DFT results

We ran vdW-DF2 on a sheet of HfZr3S12 and found that its ionization potential is 6.26 eV.
Experimentally, the (110) surface of ZnTe (F-43m) has an ionisation energy of 5.76 eV ((110) face). We ran PBE0@PBE on the (110) surface of zinc telluride (6.6 Å slab) and found that its ionization potential is 6.17 eV.
We ran HSE06@PBE on a 2D sheet of ordered InSe0.5S0.5 [P21/m] (2-layer slab) and found that its ionization potential is 6.04 eV.
We ran r²SCAN on the (11-20) surface of potassium indium sulfide KInS2 [R-3m] (3.9 Å slab) and found that its ionization potential is 5.55 eV.
Measurements on AlSb (phase not stated) find an ionisation energy of 5.22 eV (photothreshold). When the (11-20) surface of wurtzite aluminum antimonide (8.7 Å slab) is calculated with PBEsol+D3(BJ), the ionization potential is 5.17 eV.
When the (11-20) surface of SrFCl [P63/mmc] (8.2 Å slab) is calculated with HSE06@PBE, the ionization potential is 8.01 eV.
We ran PBEsol on the (11-20) surface of ZnGeN2 [P3m1] (6.4 Å film) and found that its ionization potential is 5.44 eV.
Experiment gives SiO2 (amorphous) an ionisation energy of 9.4 eV. We ran PBEsol on the (0001) surface of α-quartz SiO2 [P3121] (5.5 Å film) and found that its ionization potential is 8.32 eV.
In the lab, the (110) surface of ZnSe (F-43m) shows an ionisation energy of 6.82 eV ((110) face, photothreshold). When the (110) surface of zinc selenide (12.2 Å slab) is calculated with AM05, the ionization potential is 5.78 eV.
Experimentally, In2O3 (Ia-3) has an ionisation energy of 8.15 eV. We ran PBE0@PBE on the (0001) surface of corundum-type indium oxide [R-3c] (7.3 Å slab) and found that its ionization potential is 8.29 eV.
When a 2D sheet of ordered Sn0.5Ge0.5Se [Pmc21] (3-layer slab) is calculated with PBE (remark: doubtful), the ionization potential is 4.73 eV.
When the (11-20) surface of 2H-aluminum phosphide (11.7 Å slab) is calculated with rSCAN, the ionization potential is 6.09 eV.
We ran HSE06@PBE on a 2D sheet of lead tin oxide Pb3SnO4 [Pmm2] (1 ML) (remark: doubtful) and found that its ionization potential is 5.56 eV.
When the (100) surface of ordered Ge0.5Si0.5O2 [Pmn21] (8.4 Å slab) is calculated with PBE+D3(BJ), the ionization potential is 6.86 eV.
As measured, the (001) surface of TiO2 (P42/mnm) has an ionisation energy of 7.36 eV (single crystal, (001) face, photoelectron spectroscopy). We ran PBE on the (001) surface of rutile (titanium dioxide) (8.9 Å slab) and found that its ionization potential is 6.39 eV.
We ran PBE on the (100) surface of ordered Ga0.8Al0.2N [I-4] (14.1 Å slab) and found that its ionization potential is 5.59 eV.
We ran r²SCAN on the (110) surface of ordered In0.5Al0.5N [I-42d] (10.0 Å slab) and found that its ionization potential is 5.51 eV.
We ran PBEsol on the (001) surface of SnGeO4 [P-421m] (18.3 Å film) and found that its ionization potential is 5.86 eV.
We ran PBE on the (110) surface of chalcopyrite silver indium selenide (4.4 Å slab) and found that its ionization potential is 5.85 eV.
When a 2D sheet of BiSbS3 [Cm] (3-layer slab) is calculated with LDA (remark: doubtful), the ionization potential is 6.28 eV.
We ran HSE06@PBE on the (11-20) surface of CuPt-ordered AlGaAs2 [R3m] (10.0 Å film) and found that its ionization potential is 5.49 eV.
We ran LDA on the (0001) surface of β-Ge3N4 [P63/m] (6.1 Å film) and found that its ionization potential is 6.49 eV.
We ran r²SCAN on the (11-20) surface of ordered Mg0.5Zn0.5Se [P3m1] (8.3 Å slab) and found that its ionization potential is 6.30 eV.
In the lab, WS2 (R3m) shows an ionisation energy of 5.74 eV (film, 1 layer). We ran PBE+D3(BJ) on a 2D sheet of tungsten disulfide [P63/mmc] (2-layer slab) and found that its ionization potential is 5.25 eV.